Simulation summary

| formula | space group | system | functional | remark | result |
|---|---|---|---|---|---|
| Pd₄PbGeAs₂ | Imm2 | - | r2SCAN+rVV10 | - | total magnetic moment per atom 0.0 μ_B/atom |
| Pb₁₅OsTe₂₄ | P1 | - | r2SCAN+rVV10 | - | highest magnetic moment on any atom 0.75 μB; magnetization 0.02 T |
| Zn₃SeS₂ | P3m1 | - | r2SCAN+rVV10 | - | rigidity modulus 33 GPa; Young's modulus 87 GPa |
| Na₆Pb₃P₄S₁₆ | R3m | - | DFT-r2SCAN | - | rigidity modulus 14 GPa; Young's modulus 36 GPa |
| Cd₃BeSe₄ | P4̄3m | copper at the cadmium position | r2SCAN+rVV10, against HSE06's band edges | - | defect emission peak energy 0.53 eV; classical barrier for nonradiative carrier capture 0.40 eV |
| InGa3N4 | Cm | Mo on Ga's site | the study of a defect (r2SCAN, against HSE06's band edges) | - | formation energy of the defect with the Fermi level at mid-gap, under growth conditions that favour it 0.76 eV; defect formation energy E_f (most stable site, EF at mid-gap, growth conditions favoring the defect) 0.76 eV |
| Ca₂Pd₂Si | C2/c | - | r2SCAN+rVV10 | - | rigidity modulus 31 GPa; Young's modulus 82 GPa |
| Mg₁₆HfSn₇Ge₈P₃₂ | I4̄ | (211) surface | DFT-r2SCAN | may be polar | surface energy per unit area 0.9 J m⁻² |
| GaV₃O₉ | C2/c | (100) surface | DFT-r2SCAN | - | H₂O adsorption energy using the regularized-restored SCAN (r²SCAN) functional -1.30 eV |
| Li₂BaS₂ | P3̄m1 | - | PBEsol ΔSCF, scaled to measurement | - | estimated position of the lowest-energy 4f–5d absorption of trivalent cerium 2.94 eV |
| MnIr₅ | C2/m | - | DFT-r2SCAN | - | highest magnetic moment on any atom 3.47 μB; magnetization 0.00 T; magnitude of the spin polarisation of the Fermi-level density of states 0.00 %; energy of the lowest non-ferromagnetic order relative to the ferromagnetic state -79 meV per magnetic atom |
| PbTi₂O₆ | C2/m | - | DFT-r2SCAN | - | r2SCAN high-frequency relative permittivity 6.50 |
| AgCd₂AlO₄ | Pmn2₁ | - | DFT-r2SCAN | - | hydrogenic donor ionization energy ED 42.8 meV; hydrogenic donor radius 17.0 Å; total (electronic + ionic) dielectric constant ε0 for screening of a point charge 9.9 |
| MgCdZn₂Te₄ | I4̄2m | - | r2SCAN+rVV10 | - | rigidity modulus 18 GPa; Young's modulus 47 GPa |
| V₇Mo | R3̄m | (011̄2) surface | DFT-r2SCAN | - | work function 4.7 eV |
| K2AuGa | P4/nmm | - | r2SCAN+rVV10 | - | rigidity modulus 7 GPa; Young's modulus 17 GPa |
| HoCoGa₃Ge | I4/mmm | - | r2SCAN+rVV10 | - | density 8.53 g/cm3; ΔE vs. competing phases 125 meV atom⁻¹; N(EF) 0.34 per eV per atom |
| Ta2TcOs | Fm-3m | (111) surface | DFT-r2SCAN | - | surface energy per unit area 3.0 J m⁻² |
| Cd₄BeTe₅ | I4̄ | lithium at the cadmium position | the study of a defect (r2SCAN+rVV10, against HSE06's band edges) | - | formation energy of the defect with the Fermi level at mid-gap, under growth conditions that favour it -0.02 eV; defect formation energy E_f (most stable site, EF at mid-gap, growth conditions favoring the defect) -0.02 eV |
| Co₂Se₂ICl | Pmm2 | - | r2SCAN+rVV10 | - | E_f -0.4 eV/atom |
| Ru₂AlGe | Fm3̄m | (110) surface, sites: 1 | RPA, on RPBE's structures | - | E_ads(H) from the RPA -0.53 eV |
| NbGaSi | Cmcm | - | r2SCAN+rVV10 | - | compression modulus 163 GPa |
| Ba₂Ho(BO₃)₂Cl | P2₁/m | (001) surface | r2SCAN+rVV10 | 4f levels left out | E_vac − E_CBM (semilocal DFT) -0.01 eV; depth of the valence band maximum below the vacuum level in semilocal DFT 4.70 eV |
| Mg₃GaN | Pm3̄m | - | DFT-r2SCAN | - | lowest antisite pair formation energy 2.25 eV |